PET-MAD-S 1.6 (machine-learned potential) gives monoclinic Cd5 Se5 Te1 Zn1 (#8) a shear modulus (Hill average) of 16.72 GPa, a Young's modulus (Hill average) of 44.85 GPa, a Poisson's ratio (Hill average) of 0.341, a longitudinal speed of sound in a polycrystal of 3.537 km/s, a transverse speed of sound in a polycrystal of 1.736 km/s and an elastic Debye temperature of 189.6 K.

Stillinger-Weber (force field) gives trigonal Cd3 S5 Se1 Zn3 (#156) a shear modulus (Hill average) of 38.06 GPa, a Young's modulus (Hill average) of 97.71 GPa, an elastic constant C11 of 129.9 GPa, an elastic constant C12 of 48.42 GPa, an elastic constant C13 of 46.30 GPa and an elastic constant C33 of 134.8 GPa.

DFT-r2SCAN gives cubic perovskite PbHfO3 a shear modulus (Hill average) of 97.17 GPa, a Young's modulus (Hill average) of 248.2 GPa, an elastic constant C11 of 363.5 GPa, an elastic constant C12 of 96.92 GPa and an elastic constant C44 of 78.48 GPa.

DFT-PBE gives MnZnS2 (Cm) a shear modulus (Hill average) of 23.83 GPa, a Young's modulus (Hill average) of 63.40 GPa, a largest spin moment on one atom of 3.894 μB, a Poisson's ratio (Hill average) of 0.330, a longitudinal speed of sound in a polycrystal of 5.026 km/s and a transverse speed of sound in a polycrystal of 2.531 km/s.

PET-MAD-S 1.6 (machine-learned potential) gives orthorhombic Cd4 Se5 Zn1 (#44) a shear modulus (Hill average) of 17.46 GPa and a Young's modulus (Hill average) of 46.92 GPa.

EAM (force field) predicts that rhombohedral Fe4 Ni1 (#166) has a shear modulus (Hill average) of 67.87 GPa, a Young's modulus (Hill average) of 178.7 GPa, an elastic constant C11 of 285.5 GPa, an elastic constant C12 of 114.9 GPa, an elastic constant C13 of 87.26 GPa and an elastic constant C33 of 312.6 GPa.

DFT-PBEsol gives Cd2STe (R3m) a shear modulus (Hill average) of 15.04 GPa, a Young's modulus (Hill average) of 40.91 GPa, an elastic constant C11 of 73.17 GPa, an elastic constant C12 of 37.08 GPa, an elastic constant C13 of 34.52 GPa and an elastic constant C33 of 80.20 GPa.

PET-OMat-S (machine-learned potential) predicts that Ge2SnN4 (R3m) has a shear modulus (Hill average) of 122.0 GPa, a Young's modulus (Hill average) of 300.2 GPa, an elastic constant C11 of 379.1 GPa, an elastic constant C12 of 107.9 GPa, an elastic constant C13 of 75.37 GPa and an elastic constant C33 of 394.2 GPa.

Measurements on SnS (Pnma) find a shear modulus of 23.1 GPa (at room temperature, from the speeds of sound, on a sintered polycrystal) and a Young's modulus of 39.6 GPa (ultrasonic pulse echo). MACE-MPA-0 (machine-learned potential) predicts that SnS (P-6m2) has a shear modulus (Hill average) of 14.64 GPa, a Young's modulus (Hill average) of 39.88 GPa, an elastic constant C11 of 52.15 GPa, an elastic constant C12 of 39.91 GPa, an elastic constant C13 of 33.51 GPa and an elastic constant C33 of 146.9 GPa.

SevenNet-0 (machine-learned potential) predicts that tetragonal Pb3 Se4 Sn1 (#123) has a shear modulus (Hill average) of 18.46 GPa, a Young's modulus (Hill average) of 48.25 GPa, an elastic constant C11 of 65.62 GPa, an elastic constant C12 of 45.90 GPa, an elastic constant C13 of 13.19 GPa and an elastic constant C33 of 98.71 GPa.

MACE-MPA-0 (machine-learned potential) predicts that trigonal In3 S1 Te2 (#164) has a shear modulus (Hill average) of 16.01 GPa, a Young's modulus (Hill average) of 41.13 GPa, an elastic constant C11 of 57.83 GPa, an elastic constant C12 of 24.84 GPa, an elastic constant C13 of 21.93 GPa and an elastic constant C33 of 39.18 GPa.

PET-OMat-S (machine-learned potential) predicts that orthorhombic Ga3 In1 P3 Sb1 (#25) has a shear modulus (Hill average) of 34.21 GPa, a Young's modulus (Hill average) of 86.06 GPa, a Poisson's ratio (Hill average) of 0.258, a Vickers hardness (empirical estimate) of 5.165 GPa, a longitudinal speed of sound in a polycrystal of 4.758 km/s and a transverse speed of sound in a polycrystal of 2.717 km/s.

As measured, unstrained SnO2 (P42/mnm) has a Young's modulus of 263 GPa (298 K). As measured, unstrained SnO2 (cassiterite (rutile structure), P42/mnm) has a shear modulus of 101.8 GPa (298 K, isotropic average). DFT-PBEsol gives fluorite-type SnO2 (#225) (on the lattice of ZrO2) a shear modulus (Hill average) of 66.45 GPa, a Young's modulus (Hill average) of 181.2 GPa, an elastic constant C11 of 525.8 GPa, an elastic constant C12 of 68.30 GPa and an elastic constant C44 of 19.00 GPa.

PET-OMat-S+D3(BJ) (machine-learned potential) gives tetragonal Al1 In1 N4 Sc2 (#123) a shear modulus (Hill average) of 136.2 GPa, a Young's modulus (Hill average) of 329.8 GPa, an elastic constant C11 of 411.5 GPa, an elastic constant C12 of 72.46 GPa, an elastic constant C13 of 106.9 GPa and an elastic constant C33 of 320.4 GPa.

PET-OMat-S (machine-learned potential) gives trigonal Ge15 Pb1 (#156) a shear modulus (Hill average) of 33.86 GPa, a Young's modulus (Hill average) of 82.94 GPa, an elastic constant C11 of 96.80 GPa, an elastic constant C12 of 28.55 GPa, an elastic constant C13 of 22.57 GPa and an elastic constant C33 of 111.4 GPa.

SevenNet-0 (machine-learned potential) gives tetragonal Bi1 K2 Nb1 O6 (#123) a shear modulus (Hill average) of 78.56 GPa, a Young's modulus (Hill average) of 189.9 GPa, an elastic constant C11 of 260.3 GPa, an elastic constant C12 of 36.42 GPa, an elastic constant C13 of 33.82 GPa and an elastic constant C33 of 250.1 GPa.

MACE-MPA-0+D3(BJ) (machine-learned potential) gives Lu3NbO7 (Cmmm) a shear modulus (Hill average) of 92.20 GPa, a Young's modulus (Hill average) of 234.9 GPa, a Poisson's ratio (Hill average) of 0.274, a longitudinal speed of sound in a polycrystal of 5.877 km/s, a transverse speed of sound in a polycrystal of 3.279 km/s and an elastic Debye temperature of 464.1 K.

MACE-MPA-0 (machine-learned potential) gives tetragonal Co1 Mn1 Ni1 (#107) a shear modulus (Hill average) of 84.49 GPa, a Young's modulus (Hill average) of 200.6 GPa, an elastic constant C11 of 220.6 GPa, an elastic constant C12 of -11.59 GPa, an elastic constant C13 of 87.52 GPa and an elastic constant C33 of 230.9 GPa.

SevenNet-0 (machine-learned potential) predicts that tetragonal Co1 Hf1 Pt1 Si2 (#119) has a shear modulus (Hill average) of 37.17 GPa, a Young's modulus (Hill average) of 105.5 GPa, an elastic constant C11 of 242.7 GPa, an elastic constant C12 of 198.1 GPa, an elastic constant C13 of 192.9 GPa and an elastic constant C33 of 322.7 GPa.

DFT-PBEsol gives cubic ScF3 a shear modulus (Hill average) of 42.62 GPa, a Young's modulus (Hill average) of 111.6 GPa, an elastic constant C11 of 255.1 GPa, an elastic constant C12 of 18.89 GPa and an elastic constant C44 of 17.98 GPa.

DFT-PBEsol gives wurtzite SiGe (#186) a shear modulus (Hill average) of 52.99 GPa, a Young's modulus (Hill average) of 130.4 GPa, an energy relative to the P3m1 structure of 10.37 meV/atom, a Poisson's ratio (Hill average) of 0.231 and a Vickers hardness (empirical estimate) of 8.001 GPa.

DFT-PBEsol predicts that hexagonal As1 K3 (#194) (on the lattice of K3P) has a shear modulus (Hill average) of 8.49 GPa, a Young's modulus (Hill average) of 22.09 GPa, an elastic constant C11 of 33.26 GPa, an elastic constant C12 of 16.65 GPa and an elastic constant C13 of 6.72 GPa.

Experiment gives As1 Ga1 (F-43m) a shear modulus of 46.6 GPa, a Young's modulus of 123 GPa, a Poisson's ratio of 0.244 (isotropic average of measured elastic constants), a longitudinal speed of sound of 5.09 km/s (298 K) and a transverse speed of sound of 3.35 km/s (single crystal, 300 K, piezoelectrically active shear mode). GFN1-xTB (tight binding) gives hexagonal As1 Ga1 (#194) a shear modulus (Hill average) of 15.26 GPa, a Young's modulus (Hill average) of 42.47 GPa, an energy relative to the zinc blende structure of 255.2 meV/atom, a Poisson's ratio (Hill average) of 0.392, a longitudinal speed of sound in a polycrystal of 3.756 km/s and a transverse speed of sound in a polycrystal of 1.586 km/s.

PBE+D3(BJ) predicts that ε-InSe (#187) has a shear modulus (Hill average) of 14.43 GPa, a Young's modulus (Hill average) of 36.69 GPa, an elastic constant C11 of 61.66 GPa, an elastic constant C12 of 22.36 GPa and an elastic constant C13 of 13.44 GPa.

SevenNet-0 (machine-learned potential) predicts that cubic Cd1 F3 K1 (#221) (on the lattice of KMnF3) has a shear modulus (Hill average) of 23.53 GPa, a Young's modulus (Hill average) of 65.99 GPa, an elastic constant C11 of 212.9 GPa, an elastic constant C12 of 61.80 GPa, an elastic constant C44 of 7.80 GPa and a Poisson's ratio (Hill average) of 0.402.

MACE-MPA-0 (machine-learned potential) gives cubic Li3 Pb1 (#225) (on the lattice of Li3Ga) a shear modulus (Hill average) of 19.96 GPa, a Young's modulus (Hill average) of 50.45 GPa, an elastic constant C11 of 46.63 GPa, an elastic constant C12 of 30.14 GPa, an elastic constant C44 of 35.55 GPa and a Poisson's ratio (Hill average) of 0.264.

Measurements on ZrAl3 (I4/mmm) find a Young's modulus of 196 GPa (tetragonal), a C11 of 208.8 GPa (295 K), a C12 of 70.5 GPa (295 K), a C13 of 49.1 GPa (295 K) and a C33 of 208.3 GPa (295 K). PET-OMat-S (machine-learned potential) gives D023 ZrAl3 a shear modulus (Hill average) of 76.05 GPa, a Young's modulus (Hill average) of 182.2 GPa, an elastic constant C11 of 191.6 GPa, an elastic constant C12 of 55.22 GPa, an elastic constant C13 of 56.00 GPa and an elastic constant C33 of 186.8 GPa.

Experiment gives SiO2 (P41212) a shear modulus of 39.1 GPa (α-cristobalite, 298 K, Voigt-Reuss-Hill average), a Young's modulus of 65 GPa (low cristobalite, 296 K), a C11 of 59.4 GPa (single crystal, Brillouin scattering), a C12 of 3.8 GPa (Brillouin scattering), a C13 of -4.4 GPa (single crystal, Brillouin scattering) and a C33 of 42.4 GPa (Brillouin scattering). BKS (force field) gives low cristobalite (SiO2) a shear modulus (Hill average) of 39.74 GPa, a Young's modulus (Hill average) of 74.77 GPa, an elastic constant C11 of 67.33 GPa, an elastic constant C12 of 10.67 GPa, an elastic constant C13 of 1.66 GPa and an elastic constant C33 of 44.36 GPa.

PET-OMat-S (machine-learned potential) gives monoclinic Al4 As3 Ga4 P5 (#8) a shear modulus (Hill average) of 44.30 GPa, a Young's modulus (Hill average) of 110.4 GPa, a Poisson's ratio (Hill average) of 0.246, a Vickers hardness (empirical estimate) of 6.690 GPa, a longitudinal speed of sound in a polycrystal of 6.010 km/s and a transverse speed of sound in a polycrystal of 3.490 km/s.

DFT-PBE gives monoclinic La1 Li1 O6 Ti1 Zr1 (#10) a shear modulus (Hill average) of 93.44 GPa and a Young's modulus (Hill average) of 233.3 GPa.

EAM (force field) gives TiFePt3Ni3 (P-4m2) a shear modulus (Hill average) of 52.87 GPa, a Young's modulus (Hill average) of 145.4 GPa, an elastic constant C11 of 255.2 GPa, an elastic constant C12 of 162.8 GPa, an elastic constant C13 of 179.7 GPa and an elastic constant C33 of 200.4 GPa.

PET-MAD-S 1.6 (machine-learned potential) gives tetragonal S3 W1 (#129) a shear modulus (Hill average) of 23.57 GPa, a Young's modulus (Hill average) of 59.96 GPa, an elastic constant C11 of 136.4 GPa, an elastic constant C12 of 85.34 GPa, an elastic constant C13 of 16.21 GPa and an elastic constant C33 of 29.66 GPa.